First-principles data

Q: What does evGW@r2SCAN give for a manganese-on-zinc substitution (Mn_Zn) in sphalerite zinc monoselenide (1 of 16 replaced)?
A: The calculated widest gap near the Fermi level is 2.500 eV and the calculated gap between filled and empty levels is 2.500 eV.
As measured, ZnSe (F-43m) has a band gap of 2.7 eV (p-type).

Q: What does DFT-LDA give for an iodine-on-tellurium substitution (I_Te) in a sheet of GeTiTe3 (1 of 24 replaced) (remark: doubtful: it includes the strain energy of another functional's geometry)?
A: The substitution energy is -1.13 eV.

Task: estimate the HLE17 result for CdKRbO2(110) surface (space group No. 107) (d_slab = 11.3 Å).
Answer: calculated band gap 2.39 eV

Q: What does HSE12s give for Zn2SrGe2(100) surface (space group No. 129) (d_slab = 4.3 Å)?
A: The calculated band gap is 0.00 eV.
Measurements on bulk Zn2SrGe2 (I4/mmm) find a band gap of 0 eV (metallic, no gap).

Task: estimate the r2SCAN+D3(BJ)-ATM result for a sheet of OsO2Cl2 (space group I4/mmm) (1 layer) (remark: doubtful).
Answer: magnetic moment 0.23 μB per atom

Task: estimate the r2SCAN+D3(BJ)-ATM result for the (110) surface of Sc2Ag3Ga2 (space group Cmmm) (12.0 Å film).
Answer: density of states within about 0.2 eV of the Fermi level 0.550 states/eV per atom

Task: estimate the DFT (PBEsol) result for Au2ZnGa2 (space group P63/mmc).
Answer: density of states within about 0.4 eV of the Fermi level 0.355 states/eV per atom

Q: What does r2SCAN meta-GGA give for a silicon-on-vanadium substitution (Si_V) in D022 Pt3V (1 of 8 replaced) (remark: doubtful)?
A: The substitution energy is 1.18 eV.

Task: estimate the r2SCAN meta-GGA result for Ca2Pb4Te3Se3 (space group Pmmm).
Answer: onset of strong absorption (10 per μm) 1.991 eV, reflectance at 589 nm 44.58 %, refractive index at 589 nm 4.894, extinction coefficient at 589 nm 0.764, refractive index at 193 nm 0.860 and extinction coefficient at 193 nm 1.873

Task: estimate the r2SCAN meta-GGA result for Ag2RhMg6 (space group No. 164).
Answer: density of states within about 0.4 eV of the Fermi level 0.340 states/eV per atom

Task: estimate the HSE12s result for As substituting for S (site 4 of 8) in WMo2VS8 (space group P3m1) (1 in 24).
Answer: net spin moment of the cell 2.969 μB and largest spin moment on one atom 1.127 μB

Task: estimate the GAM result for the (010) surface of Ca3PdCu (space group P21/m) (8.3 Å film).
Answer: work function 2.91 eV

Task: estimate the SOGGA result for a (100) film of CoCeGe3 (~11 Å thick).
Answer: work function 4.01 eV

Task: estimate the r2SCAN meta-GGA result for a neutral palladium monovacancy (V_Pd) (site 3 of 5) in Bi3Pd12Zr (space group No. 123) (32-site supercell).
Answer: mean outward shift of the defect site's first shell of neighbours -0.004 Å and largest shift of a host atom 0.086 Å

Q: What does SCAN+rVV10 give for CuCa4 (space group No. 114)?
A: The density of states within about 0.4 eV of the Fermi level is 0.902 states/eV per atom.

Q: What does HSEsol give for the (110) surface of Ta2MoPd (space group P4/mmm) (11.4 Å film)?
A: The calculated band gap is 0.00 eV.

Q: What does HSE06 hybrid DFT give for NbAg6SbSe6Te2 (space group No. 160)?
A: The energy of mixing from Ag3NbSe3Te and Ag3SbSe3Te in the R3m structure is -0.968 meV/atom.

Q: What does r2SCAN meta-GGA give for Ir2CoMoTi2Si3 (space group No. 38)?
A: The calculated band gap is 0.00 eV.

Task: estimate the r2SCAN meta-GGA result for a sulfur-on-nitrogen substitution (S_N) (next to 2 Hf and 4 Zr) in Zr2Hf2N3 (space group No. 2) (1 of 12 replaced) (remark: doubtful).
Answer: substitution energy 2.13 eV

Task: estimate the r2SCAN meta-GGA result for In2IrO6(100) surface (space group No. 58) (d_slab = 10.0 Å).
Answer: work function 6.51 eV

Q: What does HSE06 hybrid DFT give for a neutral zirconium monovacancy (V_Zr) in Au2Pd6Zr (space group No. 12) (36-site supercell)?
A: The density of states within about 0.4 eV of the Fermi level is 0.398 states/eV per atom.

Task: estimate the HISS result for β-moly disilicide (space group No. 180).
Answer: calculated widest gap near the Fermi level 0.648 eV and calculated gap between filled and empty levels 0.648 eV

Task: estimate the r2SCAN meta-GGA result for rock-salt LaSe (space group Fm-3m).
Answer: calculated band gap 0.00 eV
Measurements on it find a band gap of 0 eV (NaCl type, a metal, no gap).

Task: estimate the DFT (PBEsol) result for a neutral B interstitial in Sc3Ir3BGe2 (space group P31m) (27-atom cell, from the pure elements).
Answer: formation energy 0.69 eV